DFT results

At the DFT-r2SCAN level, K2H4SnS2O10 in P-1 shows a volume of 13 Å³/atom. At the PET-OMat-S (machine-learned potential) level, Zr4Ni5Au3Sn4 in P-43m shows a volume of 17 Å³/atom. According to DFT-PBEsol, ZrCrAl6 in P4/mmm has a volume of 16 Å³/atom. At the MACE-MPA-0 (machine-learned potential) level, MoZrCSi in R3m (pressure: 3 GPa) (remark: doubtful: it relaxed to a cell whose proportions differ from the given one's by over 8%) shows a volume of 14 Å³/atom. At the r2SCAN+SOC level, Hf2VC2N in Imm2 shows a volume of 11 Å³/atom. According to DFT-r2SCAN, TiSiGe in Fdd2 (+3% [100] uniaxial strain) has a volume of 15 Å³/atom. At the LAK level, TiMo2 in Fd-3m shows a volume of 17 Å³/atom. According to MACE-MPA-0 (machine-learned potential), Ni5Ag2Sb in I4/mmm has a volume of 14 Å³/atom. According to HISS, Ni3N in P6322 has a volume of 9 Å³/atom. At the DFT-HSE06 level, hexagonal yttrium disilicide (+2% [0001] uniaxial strain) shows a volume of 19 Å³/atom. When unstrained YSi2 (P6/mmm) is measured, the volume is 17.53 Å³/atom (diffraction). According to DFT-PBEsol, Y4Co3Zn in Pmm2 ((010)-plane biaxial strain: +1%) has a volume of 20 Å³/atom. According to DFT-PBEsol, Cs4SrCaMg2Bi4 in Ama2 has a volume of 42 Å³/atom. At the PET-OMat-S (machine-learned potential) level, Cd4SSe3 in P3m1 shows a volume of 29 Å³/atom. According to DFT-PBEsol, Hf2ZrScNb4 in Cmm2 (Cmm2 ordered phase, 67% dissimilar pairs) has a volume of 20 Å³/atom. At the DFT-r2SCAN level, lead(II) molybdate in I4_1/a (pressure: 16 GPa) shows a volume of 13 Å³/atom. In experiments on PbMoO4 (I41/a) at ambient pressure, the volume is 14.88 Å³/atom (diffraction). According to CHGNet 0.3.0 (machine-learned potential), silver indium telluride in I-42d ((100)-plane biaxial strain: +0.5%) has a volume of 35 Å³/atom. Experiment gives unstrained AgInTe2 (I-42d) a volume of 33.02 Å³/atom (diffraction). According to DFT-r2SCAN, Ta6PdPt in Pm-3 (-0.8% [111] uniaxial strain) has a volume of 17 Å³/atom. At the EAM (force field) level, Ta4CoCu3Al4 in Amm2 (pressure: 10 GPa) shows a volume of 14 Å³/atom. According to DFT-PBEsol, LuScTa2O8 in P2 has a volume of 12 Å³/atom. At the SevenNet-0 (machine-learned potential) level, Fe2PdB2 in P4/mbm (remark: doubtful: it relaxed to a cell whose proportions differ from the given one's by over 8%) shows a volume of 10 Å³/atom. According to SevenNet-0 (machine-learned potential), Y3Tl in Pm-3m ((111)-plane biaxial strain: +1.5%) has a volume of 30 Å³/atom. According to DFT-r2SCAN, Hf2CoNiSi2Ge2 in Pm (Pm order with 75% unlike pairs) has a volume of 15 Å³/atom. According to DFT-r2SCAN, Sc2AuAl3 in P3m1 has a volume of 19 Å³/atom. According to DFT-r2SCAN, SnO in P-62m has a volume of 17 Å³/atom. As measured, SnO (P4/nmm) has a volume of 17.46 Å³/atom (diffraction). At the DFT-r2SCAN level, VCrFe4 in F-43m (remark: doubtful) shows a volume of 13 Å³/atom. At the DFT-HSE06 level, MgCd2Sc6Pb3 in C2/m shows a volume of 23 Å³/atom. According to DFT-PBEsol, CdSnS in P3m1 ((0001)-plane biaxial strain: -1.2%) has a volume of 23 Å³/atom. According to DFT-PBEsol, Hf3TiFe8 in R3m (remark: doubtful) has a volume of 13 Å³/atom. At the DFT-PBEsol level, HfZr4Hg in P4/mmm shows a volume of 22 Å³/atom. At the DFT-r2SCAN level, Ag2CeN2 in P-3m1 ((0001)-plane biaxial strain: -2.4%) shows a volume of 15 Å³/atom. According to DFT-r2SCAN, B19 TiPt (+4.5% [010] uniaxial strain) has a volume of 16 Å³/atom. When unstrained TiPt (Pm-3m) is measured, the volume is 16.26 Å³/atom (diffraction). According to rev-vdW-DF2, W2VSnTe8 in P3m1 has a volume of 27 Å³/atom.